formula, symmetry, case, method, remark, result, experimental value
Sc-substituted GaN in the rocksalt structure (Sc cation-site fraction 33.3%), -, "zero external stress, random alloy modelled by one Ga32Sc16N48 SQS", DFT (LDA), -, lattice constant a 4.277 Å, -
"Ga-substituted Al0.67Sc0.33N in the layered hexagonal phase, kept flat, with Ga at 33.3% cation-site occupancy", -, "zero external stress, random alloy modelled by one Sc16Al16Ga16N48 SQS", DFT-r2SCAN, -, lattice constant a 3.445 Å; lattice constant c 4.421 Å, -
filled skutterudite SrRu4Sb12, -, -, DFT-r2SCAN, -, lattice constant a 9.356 Å, "a = 9.289 Å (powder, X-ray diffraction)"
polar orthorhombic (Pca21) HfO2 with C on 3.12% of the cation sites, -, "stress-free, one quasi-random Hf31CO64 cell", DFT-PBEsol, not checked against measurements, lattice constant a 5.227 Å; lattice constant b 5.024 Å; lattice constant c 5.045 Å, -
rock salt Al0.75Sc0.25N with O on 12.5% of the anion sites and compensating vacancies on 4.17% of the cation sites, -, "stress-free, one quasi-random Al34Sc12N42O6 cell", DFT-r2SCAN, not checked against measurements, lattice constant a 4.171 Å, -
TiAs2-type hafnium diantimonide, -, axis convention c < a < b, DFT-r2SCAN, -, lattice constant a 9.946 Å; lattice constant b 15.054 Å; lattice constant c 3.895 Å, "a = 9.978, b = 14.989, c = 3.851 Å (diffraction, on the paper's own axes)"
ZrIn2, I41/amd, -, DFT-r2SCAN, -, lattice constant a 4.407 Å; lattice constant c 27.375 Å, "a = 4.385, c = 27.23 Å (cell quoted from ICSD 640720)"
rocksalt Al0.67Sc0.33N co-doped with 4.17% Mg on the cation sublattice and 4.17% O on the anion sublattice, -, "zero external stress, random alloy modelled by one Al30Sc16Mg2N46O2 SQS", DFT-r2SCAN, not checked against measurements, lattice constant a 4.229 Å, -
"polar orthorhombic (Pca2_1) ZrO2, Y on 12.5% of cation sites, Ti on 6.25% of cation sites, compensating O vacancies on 3.12% of O sites", -, "zero external stress, random alloy modelled by one Zr26Y4Ti2O62 SQS", DFT-HSE06, not checked against measurements; the polar phase is strongly distorted, lattice constant a 5.228 Å; lattice constant b 5.101 Å; lattice constant c 5.109 Å, -
Pd3Bi2S2, I213, -, DFT-r2SCAN, -, lattice constant a 8.390 Å, "a = 8.303 Å (293 K, X-ray powder diffraction)"
molybdenum, Im-3m, -, DFT-r2SCAN, -, lattice constant a 3.151 Å, a = 3.15 Å
"Pca2₁ ZrO2 with 6.25% In on cation sites, compensated by vacancies on 1.56% of O sites", -, "zero external stress, random alloy modelled by one Zr30In2O63 SQS", DFT-r2SCAN, not checked against measurements, lattice constant a 5.285 Å; lattice constant b 5.080 Å; lattice constant c 5.114 Å, -
wurtzite ZnO with In on 12.5% of the cation sites and compensating vacancies on 6.25% of the cation sites, -, "stress-free, one quasi-random Zn39In6O48 cell", r2SCAN+rVV10, not checked against measurements, lattice constant a 3.285 Å; lattice constant c 5.128 Å, -
anatase TiO2 with 3 Ce for Ti in 8 formula units, -, "one quasi-random cell, stress-free, space group P1, the ideal anatase cell's axes a ≤ b", DFT-PBEsol, not checked against measurements; the anatase cell is probably only metastable; the anatase cell is partly reconstructed; functionals give different forms of the anatase cell, lattice constant a 3.982 Å; lattice constant b 4.001 Å; lattice constant c 10.295 Å; volume per formula unit 40.98 Å³; largest deviation of a cell angle from 90° 2.1 degrees, -
rocksalt MgO with 1 Mg replaced by Be in a supercell of 16 formula units, -, "(111) film at -2% biaxial strain, space group Cm, pseudocubic axes a ≤ b ≤ c", DFT-PBEsol, not checked against measurements, lattice constant a 4.151 Å; lattice constant b 4.151 Å; lattice constant c 4.163 Å; volume per formula unit 17.92 Å³; largest deviation of a cell angle from 90° 1.3 degrees, -
layered hexagonal (held flat) GaN with Zn on 16.7% of the cation sites and Zr on 16.7% of the cation sites, -, "stress-free, one quasi-random Ga32Zn8Zr8N48 cell", DFT (LDA), not checked against measurements, lattice constant a 3.367 Å; lattice constant c 4.659 Å, -
polar orthorhombic (Pca21) ZrO2 with Sr on 6.25% of the cation sites and compensating vacancies on 3.12% of the O sites, -, "(111) film at 0% biaxial strain, one quasi-random Zr30Sr2O62 cell", DFT-r2SCAN, not checked against measurements, lattice constant a 5.307 Å; lattice constant b 5.079 Å; lattice constant c 5.150 Å, -
Ca-Si co-doped wurtzite GaN with 16.7% Ca and 16.7% Si on the cation sites, -, "(0001) epitaxial film, +2% biaxial strain, alloy modeled by one Ga32Ca8Si8N48 SQS", DFT (LDA), not checked against measurements, lattice constant a 3.272 Å; lattice constant c 5.089 Å, -
TiTaN2, I41/amd, alloy with ordered site occupancies, DFT-r2SCAN, -, lattice constant a 4.319 Å; lattice constant c 8.647 Å, -
AuCu3-type YIn3, Pm-3m, -, RPBE, -, lattice constant a 4.710 Å, a = 4.6 Å (diffraction)
"Gd-substituted Ga0.75Sc0.25N in the layered hexagonal phase, kept flat, with Gd at 16.7% cation-site occupancy", -, "zero external stress, random alloy modelled by one Ga28Sc12Gd8N48 SQS", DFT-r2SCAN, not checked against measurements, lattice constant a 3.540 Å; lattice constant c 4.712 Å, -
wurtzite AlN doped with 4.17% Sb on the cation sites, -, "zero external stress, random alloy modelled by one Al46Sb2N48 SQS", r2SCAN+rVV10, not checked against measurements, lattice constant a 3.119 Å; lattice constant c 5.048 Å, -
Ca-V co-doped wurtzite AlN with 8.33% Ca and 4.17% V on the cation sites, -, "zero external stress, random alloy modelled by one Al42Ca4V2N48 SQS", DFT (LDA), not checked against measurements, lattice constant a 3.148 Å; lattice constant c 4.982 Å, -
wurtzite Al0.67Sc0.33N doped with 8.33% In on the cation sites, -, "zero external stress, random alloy modelled by one Al28Sc16In4N48 SQS", DFT-r2SCAN, not checked against measurements, lattice constant a 3.296 Å; lattice constant c 5.089 Å, -
wurtzite Al0.75Sc0.25N doped with 8.33% Y on the cation sites, -, "(0001) epitaxial film, 0% biaxial strain, alloy modeled by one Al32Sc12Y4N48 SQS", DFT-r2SCAN, not checked against measurements, lattice constant a 3.287 Å; lattice constant c 5.047 Å, -
"cation–anion codoped Pca2₁ Hf0.5Zr0.5O2 (Ga on 3.12% of cation sites, F on 1.56% of anion sites)", -, "zero external stress, random alloy modelled by one Zr16Hf15GaO63F SQS", DFT (LDA), not checked against measurements, lattice constant a 5.199 Å; lattice constant b 4.992 Å; lattice constant c 5.012 Å, -
"rock salt Al0.83Sc0.17N whose anion sites are 12.5% O and whose cation sites are 4.17% vacant, the vacancies compensating the O", -, "zero external stress, random alloy modelled by one Al38Sc8N42O6 SQS", DFT-r2SCAN, not checked against measurements, lattice constant a 4.127 Å, -
zinc blende Al0.67Sc0.33N with Ca on 2.08% of the cation sites and Hf on 2.08% of the cation sites, -, "stress-free, one quasi-random Al30Sc16HfCaN48 cell", DFT (LDA), not checked against measurements, lattice constant a 4.523 Å, -
"Pca2₁ Hf0.5Zr0.5O2 with 6.25% Gd on cation sites, compensated by vacancies on 1.56% of O sites", -, "(001) epitaxial film, +2% biaxial strain, alloy modeled by one Hf15Zr15Gd2O63 SQS", DFT-r2SCAN, not checked against measurements, lattice constant a 5.390 Å; lattice constant b 5.172 Å; lattice constant c 5.054 Å, -
BaAl2, Fd-3m, -, DFT-r2SCAN, -, lattice constant a 8.509 Å, a = 8.702 Å
L10 PtCd, -, -, DFT-PBEsol, -, lattice constant a 2.944 Å; lattice constant c 3.837 Å, -
"B-substituted Ga0.75Sc0.25N in the layered hexagonal phase, kept flat, with B at 12.5% cation-site occupancy", -, "zero external stress, random alloy modelled by one Ga30Sc12B6N48 SQS", DFT-PBEsol, not checked against measurements, lattice constant a 3.283 Å; lattice constant c 4.796 Å, -